Computed values

Q: What does optB86b-vdW give for orthorhombic barium bromide in Pnma, orthorhombic?
A: The formation energy from the elements is -2.33 eV per atom.
Experiment gives BaBr2 (Pnma) a formation enthalpy of -172.4 kcal/mol.

Task: estimate the PBE+D3 result for paramelaconite (Cu$_4$O$_3$).
Answer: a-axis lattice constant 5.830 Å and unit cell dimension c 9.859 Å
Measurements on it find a = 5.84, c = 9.93 Å (paramelaconite, tetragonal).

Task: estimate the LAK result for CsYCdSe3 in Cmcm.
Answer: formation energy from the elements -1.57 eV per atom

Task: estimate the AM05 result for L12 HfRh$_3$.
Answer: cell volume per atom 14.7 A^3/atom
Experimentally, HfRh3 (Pm-3m) has a volume of 14.96 Å³/atom (diffraction).